Simulation summary

## CrSe4Te2W2 (space group P3m1)
LDA results
remark: not the ground state; doubtful
mean atomic volume: 21.5 Å³ per atom

## CHf2N (space group Pmmn)
r2SCAN results
mean atomic volume: 12.1 Å³ per atom

## Al4As3N (space group Amm2)
HSEsol results
mean atomic volume: 18.8 Å³ per atom

## LiAgGa2Te4 (space group I-4)
PBEsol results
mean atomic volume: 29.5 Å³ per atom

## Ni-Cu-In compound NiCu2In (space group P4/mmm)
PBEsol results
mean atomic volume: 13.2 Å³ per atom

## strontium scandium silver telluride (SrScAgTe3) (space group Cmcm)
HSE06 results
mean atomic volume: 29.2 Å³ per atom

## lead tin zinc sulfide (PbSn2ZnS4) (space group Cm), +3% biaxial strain in the (100) plane
HSEsol results
mean atomic volume: 25.0 Å³ per atom

## K (space group Im-3m)
LDA results
mean atomic volume: 58.4 Å³ per atom
expt.: volume 71.77 Å³/atom (66 K, diffraction)

## ordered Hf0.75Ti0.25Se1.25Te0.75 (space group P3m1)
rVV10 results
mean atomic volume: 27.0 Å³ per atom

## hafnium indium nitride (Hf2InN) (space group P6_3/mmc)
MACE-MPA-0 (machine-learned potential) results
mean atomic volume: 16.8 Å³ per atom

## Mn-Au compound MnAu2 (space group I4/mmm)
r2SCAN+rVV10 results
mean atomic volume: 16.4 Å³ per atom

## Ge3Si8Sn (space group P3m1)
LDA results
mean atomic volume: 21.6 Å³ per atom

## calcium copper germanide (CaCu3Ge) (space group P4mm)
PBEsol results
mean atomic volume: 16.6 Å³ per atom

## anti-rutile NTi2
HISS results
mean atomic volume: 11.9 Å³ per atom
expt.: volume 12.37 Å³/atom (diffraction)

## Hf2NSi (space group P6_3/mmc)
r2SCAN results
mean atomic volume: 14.7 Å³ per atom

## Hg2I2O4PSb (space group Pm)
LDA results
mean atomic volume: 19.7 Å³ per atom

## strontium thallium indium bromide (Sr2TlInBr6) (space group R3)
MACE-MPA-0 (machine-learned potential) results
mean atomic volume: 40.5 Å³ per atom

## ordered Co2Al2Si0.5Ge0.5 (space group C2/m)
r2SCAN results
mean atomic volume: 12.9 Å³ per atom

## Cd3Mg3Se2Te4 (space group P3m1), +0.5% biaxial strain in the (0001) plane
MACE-MPA-0 (machine-learned potential) results
mean atomic volume: 33.4 Å³ per atom

## ordered InP0.25As0.5Sb0.25 (space group R3m)
PBEsol results
mean atomic volume: 29.0 Å³ per atom

## Pt-Sn-Pb compound Pt2SnPb (space group P-6m2)
LDA results
mean atomic volume: 20.5 Å³ per atom

## Zr8AlGa (space group P4/m)
TM results
mean atomic volume: 21.1 Å³ per atom

## Nb3Co2Cu (space group P-3m1)
r2SCAN results
mean atomic volume: 14.2 Å³ per atom

## NbSSe3W (space group P3m1), +1.6% biaxial strain in the (0001) plane
r2SCAN+D3(BJ) results
mean atomic volume: 21.2 Å³ per atom